Computed values

CoFeKO4 [P1]
functional: r2SCAN+U
volume: 14.3 Å³ per atom

AgF6NaPb2 [R3]
functional: r2SCAN, of the electrons alone
refractive index: 1.794
birefringence: 0.077

Cr2O5 [C2/m]
functional: r2SCAN+U
lead of parallel spins over the best other order: -91.5 meV per magnetic atom

Bi2Ni [P21/m]
functional: r2SCAN+rVV10
volume: 24.5 Å³ per atom

Co4S5Zn [R3m]
functional: r2SCAN+rVV10
density: 4.23 g/cm³

Bi3HO4S [P21/m]
functional: r2SCAN+rVV10
net magnetic moment: 0.00 μB per atom

Mg4Pt2As [P4/mmm], no spin
functional: r²SCAN
volume: 18.1 Å³ per atom

MgBe2Sb2 [P-3m1]
functional: r²SCAN
density: 4.69 g/cm³
cohesive energy: 2.92 eV/atom
states at Fermi level: 0.045 per eV per atom

BiLaSb4 [P21/m]
functional: r²SCAN
density: 7.06 g/cm³
energy above competing phases: 24 meV/atom
cohesive energy: 3.24 eV/atom
states at Fermi level: 0.19 per eV per atom

RbAuBr2 [I-42m]
functional: DD-r2SCANH with spin-orbit coupling
excess of the least direct gap over the band gap by DD-r2SCANH: 0.75 eV

Cu3S3Sc [P-31m]
functional: HSE
calculated band gap: 2.13 eV
experiment: Cu3S3Sc (trigonal, P-3): band gap 1.86 eV (thermal gap from conductivity)

Cl2CsI [Pa-3]
functional: Slack's formula on r2SCAN+rVV10's elastic constants
lattice thermal conductivity at 300 K by Slack's formula: 0.0 W/(m K)

Ga8LiMn4 [I4/mmm]
functional: r²SCAN
remark: the magnetic order is undecided
largest atomic moment: 2.77 μB
magnetisation: 0.61 T
size of the spin polarisation at Fermi level: 17 %
lead of parallel spins over the best other order: 1 meV per magnetic atom

KNi2Se2 [I4/mmm]
functional: the learned potential PET-OMATPES
height above the crystal of the lowest other structure found, in a learned potential at its own relaxed structures: 15 meV per atom

NiFeOF3 [Amm2]
functional: GGA-PBE
density: 4.55 g/cm³
energy above competing phases: 56 meV/atom
cohesive energy: 4.40 eV/atom

Br2FMo [Pmmn]
functional: r2SCAN+rVV10
formation energy: -1.28 eV per atom

KLi2Sb [R-3m]
functional: r²SCAN
volume: 27.9 Å³ per atom

O4WZn [Fd-3m]
functional: HSE
volume: 13.4 Å³ per atom
experiment: O4WZn (P2/c): volume 11.03 Å³/atom (diffraction)

L21 FeRu2Si
functional: GGA-PBE
formation energy: -0.35 eV per atom

rutile-type F2Pd [P42/mnm], bands: r2scan
functional: constrained RPA (on r2SCAN's bands without spin)
repulsion U in the frontier d bands by constrained RPA: 6.5 eV
Hund's coupling J in the frontier d bands by constrained RPA: 0.45 eV
ratio U/W of the frontier d bands by constrained RPA: 1.94
ratio of the cost of moving an electron between two ions to its orbitals' spread by hopping: 3.37

Ce2FeGa6 [Fm-3m]
functional: r²SCAN
formation energy: -0.54 eV per atom

F6InK2Na [Fm-3m]
functional: HSE
net magnetic moment: 0.00 μB per atom

CoF3 [C2/c]
functional: r²SCAN
volume: 12.0 Å³ per atom
experiment: CoF3 (R-3c): volume 12.09 Å³/atom (diffraction)

matlockite-type BrEuF
functional: r2SCAN+rVV10
remark: the magnetic order is undecided
largest atomic moment: 6.77 μB
magnetisation: 1.30 T
lead of parallel spins over the best other order: 0.0 meV per magnetic atom

GdAlWO6 [P312]
functional: r2SCAN+U
density: 7.12 g/cm³

CuCl2 [Pnnm]
functional: r2SCAN+rVV10
formation energy: -0.80 eV per atom
experiment: CuCl2 (C2/m): formation enthalpy -220.1 kJ/mol (298 K)

SrBe3O4 [P-62c]
functional: AFQMC on cohesion (against r2SCAN)
correction by AFQMC to the cohesive energy: -0.13 eV per atom

O7V2Zn2 [P-31m]
functional: r2SCAN+rVV10
density: 3.72 g/cm³
cohesive energy: 5.26 eV/atom

Pb(OH)2 [Pna21]
functional: DD-r2SCANH with spin-orbit coupling
calculated band gap: 5.52 eV

AgLiO2 [Cm]
functional: r2SCAN+rVV10
net magnetic moment: 0.00 μB per atom

Li3NbO4 [P2/c]
functional: HSE
formation energy: -2.50 eV per atom

MnO6Ra2Re [P-3m1]
functional: r²SCAN
volume: 15.1 Å³ per atom